First-principles data

At the GFN1-xTB (tight binding) level, W₃TaS₈ in Imm2 shows an electronic density of states near the Fermi level (within about 0.4 eV) of 0.285 states/eV per atom. At the WC level, Pb5Ge11 in P3m1 (on the lattice of Sn5Ge11) shows an electronic density of states near the Fermi level (within about 0.4 eV) of 0.213 states/eV per atom. At the GGA-PBE level, WTiHf₂Si₈ in C222 shows an electronic density of states near the Fermi level (within about 0.4 eV) of 0.305 states/eV per atom. According to GGA-PBE, Cd₂Hf in P6₃/mmc ((0001) in-plane biaxial strain of -2%) has an electronic density of states near the Fermi level (within about 0.4 eV) of 0.949 states/eV per atom, an elastic strain energy of 9.326 meV atom⁻¹ and a half-trace of the in-plane stress tensor (compression negative) of -3.810 GPa. At the GGA-PBE level, Bi₂Fe₂Rb in I4/mmm (moments aligned ferromagnetically) shows an electronic density of states near the Fermi level (within about 0.4 eV) of 0.519 states/eV per atom, a spin polarisation of the electronic states near the Fermi level of 0.52 % and a maximum site-projected spin moment of 2.343 μB. At the r2SCAN+rVV10 level, AlGaNAs in P1 shows an electronic density of states near the Fermi level (within about 0.4 eV) of 0.104 states/eV per atom. According to WC, Co in Fm-3m (spins alternating (001) planes) has an electronic density of states near the Fermi level (within about 0.4 eV) of 2.105 states/eV per atom and a maximum site-projected spin moment of 0.001 μB. When Co (cubic close-packed (fcc), nanocrystalline, Fm-3m) is measured, the ordered moment is 1.8 μB (film, 21.6 nm, for Co, 300 K, SQUID magnetometry). At the RPBE level, WMoC in Pnc2 (+3% uniaxial strain along [100], other dimensions held) shows an electronic density of states near the Fermi level (within about 0.4 eV) of 0.548 states/eV per atom. At the GGA-PBE level, CdCoO2 in P-4m2 (+1% uniaxial strain along [110]) (remark: doubtful) shows an electronic density of states near the Fermi level (within about 0.4 eV) of 0.484 states/eV per atom. At the r²SCAN level, Mn₂YGeC in Cmcm (antiferromagnetic order between adjacent (100) planes) shows an electronic density of states near the Fermi level (within about 0.4 eV) of 0.490 states/eV per atom and a maximum site-projected spin moment of 2.436 μB. According to r²SCAN, In₈CuAg₃ in C222 (-1.6% axial strain in the [100] direction) has an electronic density of states near the Fermi level (within about 0.4 eV) of 0.344 states/eV per atom and a uniaxial stress σ (positive in tension) of -0.575 GPa. According to GGA-PBE, Ti₂WHfO₈ in Pm ((001) in-plane biaxial strain of +0.5%) (remark: doubtful) has an electronic density of states near the Fermi level (within about 0.4 eV) of 0.424 states/eV per atom. At the LDA level, InB₂As₃ in Cmc2₁ (pressurized to 16 GPa) shows an electronic density of states near the Fermi level (within about 0.4 eV) of 0.206 states/eV per atom. At the PBE+rVV10L level, rock-salt InP in Fm-3m shows an electronic density of states near the Fermi level (within about 0.4 eV) of 0.469 states/eV per atom. At the r²SCAN level, RuTiZrSr₃O₉ in P3m1 shows an electronic density of states near the Fermi level (within about 0.4 eV) of 0.161 states/eV per atom, a spin polarisation of the electronic states near the Fermi level of -99.16 % and a maximum site-projected spin moment of 1.113 μB. At the GGA-PBEsol level, Ta2InSnS4 in P-6m2 shows an electronic density of states near the Fermi level (within about 0.4 eV) of 0.341 states/eV per atom. According to GGA-PBE, Ni₄ScLuO₈ in C2/m has an electronic density of states near the Fermi level (within about 0.4 eV) of 0.388 states/eV per atom. At the GGA-PBEsol level, Ti8CN3 in P2/m (+4.5% uniaxial strain along [010]) shows an electronic density of states near the Fermi level (within about 0.4 eV) of 0.588 states/eV per atom, an elastic strain energy of 27.00 meV atom⁻¹ and a uniaxial stress σ (positive in tension) of 15.24 GPa. According to GGA-PBEsol, NbTaC₂ in P-6 (+0.75% axial strain in the [0001] direction) has an electronic density of states near the Fermi level (within about 0.4 eV) of 0.571 states/eV per atom. According to GGA-PBE, Pb₃La₅ in P6₃/mcm has an electronic density of states near the Fermi level (within about 0.4 eV) of 1.090 states/eV per atom. At the GGA-PBEsol level, MoW₂NbSi₈ in Cmmm ((100) in-plane biaxial strain of -1.5%) (remark: doubtful: the average over energy may be far from the value at the Fermi level itself, and can even change the other way) shows an electronic density of states near the Fermi level (within about 0.4 eV) of 0.227 states/eV per atom. According to GGA-PBE, Ga₃Re in P4₂/mnm has an electronic density of states near the Fermi level (within about 0.4 eV) of 0.497 states/eV per atom. According to r2SCAN+D3(BJ)+SOC, NbTaLi₂N₂Cl₂ in P-6m2 has an electronic density of states near the Fermi level (within about 0.4 eV) of 0.384 states/eV per atom. According to r²SCAN, MnP-type FeP (remark: doubtful: the average over energy may be far from the value at the Fermi level itself, and can even change the other way) has an electronic density of states near the Fermi level (within about 0.4 eV) of 0.168 states/eV per atom. According to LDA, NbTiSi₄ in Pmma ((001) in-plane biaxial strain of -3%) has an electronic density of states near the Fermi level (within about 0.4 eV) of 0.360 states/eV per atom. At the GGA-PBEsol level, Mo₂W₂TaC₅ in P3m1 (ordered P3m1 structure with 17% unlike-atom pairs) shows an electronic density of states near the Fermi level (within about 0.4 eV) of 0.290 states/eV per atom and an E_rel (reference: P3m1 ordering, 7% unlike pairs) of 0.057 meV atom⁻¹. At the GGA-PBE level, Na₇InO₄ in Cmmm (remark: doubtful) shows an electronic density of states near the Fermi level (within about 0.4 eV) of 0.275 states/eV per atom. According to LDA, Ti₂TaC₂Si in P3m1 (+4.5% [1-100]/[11-20] shear strain) (remark: doubtful: the average over energy may be far from the value at the Fermi level itself, and can even change the other way) has an electronic density of states near the Fermi level (within about 0.4 eV) of 0.337 states/eV per atom. According to LDA, TaZr₂HfN₄ in P3m1 has an electronic density of states near the Fermi level (within about 0.4 eV) of 0.324 states/eV per atom. At the GGA-PBE level, ZnMg in P6₃/mmc shows an electronic density of states near the Fermi level (within about 0.4 eV) of 0.334 states/eV per atom. At the GGA-PBEsol level, MnHfSi in Pnma shows an electronic density of states near the Fermi level (within about 0.4 eV) of 0.700 states/eV per atom, a spin polarisation of the electronic states near the Fermi level of 16.58 % and a maximum site-projected spin moment of 1.559 μB. According to GGA-PBE, TaGeSi in Pmc2₁ has an electronic density of states near the Fermi level (within about 0.4 eV) of 0.415 states/eV per atom.